{"compound": "Mg₅ZnO₆", "space_group": "C2/m, No. 12", "system": "N at the O position (next to 4 Mg and 2 Zn), substituted fraction x = 1/12", "method": "DFT (PBEsol)", "computed width of the largest electronic gap close to EF [eV]": 2.828, "computed energy gap between occupied and unoccupied states [eV]": 0.000}
{"compound": "GeBi4Te7", "space_group": "P-3m1", "system": "neutral Ge-on-Bi antisite (site 1 of 2), 36-atom cell", "method": "DFT-LDA", "computed width of the largest electronic gap close to EF [eV]": 0.405, "computed energy gap between occupied and unoccupied states [eV]": 0.000, "experiment": "undoped GeBi4Te7 (P-3m1): band gap 0.21 eV (electrical resistivity)"}
{"compound": "Cu2ZnGeSe4", "space_group": "I-4", "system": "Mn substituting for Cu (site 1 of 2), 25% Mn", "method": "HSEsol", "remark": "doubtful: the moment doesn't fit the electron count, so bands are partly filled on this k-mesh", "computed width of the largest electronic gap close to EF [eV]": 0.294, "computed energy gap between occupied and unoccupied states [eV]": 0.000, "total magnetic moment per cell [Bohr magnetons]": 4.332, "highest spin moment of any atom [Bohr magnetons]": 4.065, "experiment": "undoped Cu2ZnGeSe4 (I-4): band gap 1.38 eV (powder, diffuse reflectance)"}
{"compound": "Sr2PbO4-type Cd₂SnO₄", "method": "DFT (PBEsol)", "computed width of the largest electronic gap close to EF [eV]": 0.439, "computed energy gap between occupied and unoccupied states [eV]": 0.439}
{"compound": "CuInS₂", "space_group": "P6₃/mmc, No. 194", "method": "DFT (PBE)", "computed width of the largest electronic gap close to EF [eV]": 1.031, "computed energy gap between occupied and unoccupied states [eV]": 1.031, "experiment": "CuInS2 (I-42d): band gap 1.5 eV (optical absorption and thermoreflectance)"}
{"compound": "ordered Ge₁.₅Si₁.₅N₄", "space_group": "Pm, No. 6", "system": "Sb at the Si position (site 2 of 3), substituted fraction x = 1/6", "method": "MS2", "computed width of the largest electronic gap close to EF [eV]": 1.757, "computed energy gap between occupied and unoccupied states [eV]": 0.000}
{"compound": "ordered AlSe₀.₂₅S₀.₇₅", "space_group": "P3m1, No. 156", "system": "Cl at the Se position, substituted fraction x = 1/4", "method": "HSEsol", "remark": "doubtful", "computed width of the largest electronic gap close to EF [eV]": 1.215, "total magnetic moment per cell [Bohr magnetons]": 0.500, "highest spin moment of any atom [Bohr magnetons]": 0.010}
{"compound": "GeSb2S4", "space_group": "R3m", "system": "neutral O interstitial, 28-atom cell", "method": "PBE0", "computed width of the largest electronic gap close to EF [eV]": 1.437, "computed energy gap between occupied and unoccupied states [eV]": 1.437}
{"compound": "Pb₇SbS₈", "space_group": "Cm, No. 8", "system": "dopants close together", "method": "r2SCAN meta-GGA", "computed width of the largest electronic gap close to EF [eV]": 0.355, "computed energy gap between occupied and unoccupied states [eV]": 0.000}
{"compound": "ordered In₀.₂₅Ga₀.₇₅Se", "space_group": "P3m1, No. 156", "method": "HSE06 hybrid DFT", "computed width of the largest electronic gap close to EF [eV]": 1.445, "computed energy gap between occupied and unoccupied states [eV]": 1.445}
{"compound": "ordered Sn₀.₅Si₀.₅O₂", "space_group": "C222₁, No. 20", "system": "neutral H interstitial defect, 24-atom host supercell", "method": "DFT (PBE)", "computed width of the largest electronic gap close to EF [eV]": 1.814, "computed energy gap between occupied and unoccupied states [eV]": 0.270}
{"compound": "cubic K₂Sn₂O₃", "system": "Ge at the Sn position, substituted fraction x = 1/8", "method": "HSE06@PBE", "remark": "doubtful", "computed width of the largest electronic gap close to EF [eV]": 1.718}
{"compound": "ordered Mg₀.₅Zn₀.₅O", "space_group": "P4/mmm, No. 123", "system": "neutral vacant Zn site, 32-atom host supercell", "method": "HSE06+D3(BJ)", "computed width of the largest electronic gap close to EF [eV]": 3.127, "computed energy gap between occupied and unoccupied states [eV]": 0.000, "highest spin moment of any atom [Bohr magnetons]": 0.140, "experiment": "Mg0.5Zn0.5O (alloy): band gap 4.5 eV (film, metastable solid solution)"}
{"compound": "GaLuO3", "space_group": "Cm", "system": "neutral Ga vacancy (4-fold site), 30-atom cell", "method": "HSE06+D3(BJ)-ATM", "computed width of the largest electronic gap close to EF [eV]": 2.324, "computed energy gap between occupied and unoccupied states [eV]": 0.331, "total magnetic moment per cell [Bohr magnetons]": 1, "highest spin moment of any atom [Bohr magnetons]": 0.596}
{"compound": "Li₅PCl₂", "space_group": "P2/m, No. 10", "method": "DFT-LDA", "computed width of the largest electronic gap close to EF [eV]": 1.737, "computed energy gap between occupied and unoccupied states [eV]": 1.737}
{"compound": "GaAl2As3", "space_group": "P3m1", "system": "neutral As vacancy (next to 3 Al and 1 Ga), 24-atom cell", "method": "DFT (PBE)", "remark": "doubtful: the moment doesn't fit the electron count, so bands are partly filled on this k-mesh", "computed width of the largest electronic gap close to EF [eV]": 0.268, "computed energy gap between occupied and unoccupied states [eV]": 0.000}